First-principles data

Crystal	Symmetry	Functional	Result	expt.
CuGa$_2$PN$_4$	I$\bar{4}$	r2SCAN	crystallographic density D$_x$ 5.79 g/cc; cohesive energy 4.45 eV per atom	-
Li4HgS3	P4/mmm	HSE06	computed bandgap 3.3 eV	-
LiCo(CO$_3$)$_2$	P$\bar{3}$1c	r2SCAN	heat of formation -1.5 eV per atom	-
BiIrOS$_2$	Pnma	r²SCAN+D4	crystallographic density D$_x$ 9.14 g/cc; energy relative to the most stable decomposition products 126 meV per atom	-
AcRu$_4$Sb$_{12}$	Im$\bar{3}$	r2SCAN	heat of formation -0.4 eV per atom	-
Ba$_3$BAs$_3$	P6$_3$/m	r²SCAN+rVV10	average volume per atom 33 Å³/atom	-
Li(NH$_3$)Br	P2$_1$/m	r²SCAN+rVV10	average volume per atom 12 Å³/atom	-
LiCdCl3	R-3m	HSE06+D3	computed bandgap 4.2 eV	-
KPtGa$_2$	R$\bar{3}$m	r2SCAN	crystallographic density D$_x$ 6.35 g/cc; energy relative to the most stable decomposition products -10 meV per atom; cohesive energy 3.56 eV per atom; N(E$_F$) 0.25 per eV per atom	-
Hf$_2$Ti$_2$SbAs	P4mm	r2SCAN	crystallographic density D$_x$ 9.64 g/cc; cohesive energy 5.36 eV per atom; N(E$_F$) 0.582 per eV per atom	-
MgSb2O6	P42/mnm	PBE	crystallographic density D$_x$ 5.75 g/cc; energy relative to the most stable decomposition products -133 meV per atom; cohesive energy 4.55 eV per atom	density = 5.7 g/cm³ (bystromite, natural mineral)
RuVF6	R-3	r²SCAN+rVV10	maximum local moment m$_{max}$ 1.47 μ_B; magnetization 0.12 T	-
HfTa3O6	R-3	r2SCAN	magnetic moment 0.0 μB/atom	-
rhombohedral cesium lead trifluoride	-	PBEsol, at 300 K with vibrations	PBEsol volume at 300 K including vibrational effects 22.49 Å³/atom	volume = 21.84 Å³/atom (diffraction)
InCl	Pnma	DD-r²SCANH with spin-orbit coupling	DD-r2SCANH minimum direct gap minus fundamental gap 0.59 eV	-
Pt$_2$AuS$_2$Cl$_2$	C2/m	r²SCAN+D4	magnetic moment 0.0 μB/atom	-